DFT results

Formula & Space group & Case & Method & Remark & Result & measured \\
\hline
LuS2 & C2/m, monoclinic & - & MACE-MPA-0 (machine-learned potential) & - & average volume per atom 22 Å^3/atom & - \\
Mn4Ni & I4/m, tetragonal & - & DFT (PBEsol) & doubtful & density of states within about 0.2 eV of the Fermi energy 1.450 states/eV per atom & - \\
AlRuNi2C & P4/mmm, tetragonal & - & DFT (r2SCAN) & - & average volume per atom 11 Å^3/atom & - \\
Na2CoSe2 & Ibam, orthorhombic & all spins aligned parallel & DFT (PBEsol) & - & average volume per atom 22 Å^3/atom & - \\
Ca3In2As4 & C2/m, monoclinic & - & r2SCAN+SOC & - & theoretical min. direct gap 0.763 eV & - \\
RbIn3I4 & Cmmm & - & AM05 & - & bulk modulus 14 GPa & - \\
BaVO2H & P4/mmm & - & GAM & - & magnetic moment per atom 0.0 μ_B/atom & - \\
WPdNi2Ge2 & P4mm & +3.38% shear strain between [110] and [001] & DFT (r2SCAN) & - & mean distance to the closest neighbouring atom 2.415 angstrom; shortest Ni–neighbor distance in the first coordination shell 2.362 angstrom; longest Ni–X distance (X = first-shell neighbor) 2.888 angstrom & - \\
ZnInGeAs3 & Cm, monoclinic & - & MACE-MPA-0 (machine-learned potential) & - & ΔH_f -0.2 eV/atom & - \\
Al2Bi2Se5 & P-3m1, trigonal & - & r2SCAN+rVV10 & - & volumetric mass density 6.516 g cm⁻³; mean distance to the closest neighbouring atom 2.665 angstrom; a-axis lattice constant 3.720 angstrom; c 18.43 angstrom; avg. NN distance at the Al site (6 neighbors) 2.611 angstrom & - \\
HgInGa4Te8 & P-42m & - & DFT (r2SCAN) & - & ΔH_f -0.3 eV/atom & - \\
paraelectric LiNbO3 & - & - & HLE17 & - & theoretical min. direct gap 2.780 eV & LiNbO3 (R3c): smallest direct gap 3.8 eV (single crystal, optical absorption) \\
LaY2Co4Ga2 & C2/m, monoclinic & uniaxial strain ∥ [001]: +2.25% & DFT (r2SCAN) & - & magnetic moment per atom 0.6 μ_B/atom & - \\
Fe2Pt2Ni3 & Cmmm, orthorhombic & - & BEEF-vdW & - & magnetic moment per atom 1.1 μ_B/atom & - \\
C6H2Br2N2O & P212121, orthorhombic & - & PET-OMat-S+D3(BJ) (machine-learned potential) & doubtful: it relaxed to a cell whose proportions differ from the given one's by over 8% & average volume per atom 14 Å^3/atom & volume 13.87 Å³/atom (200 K, diffraction) \\
ZrWMo2S8 & P-6m2, hexagonal & - & rev-vdW-DF2 & - & density of states within about 0.4 eV of the Fermi energy 0.145 states/eV per atom & - \\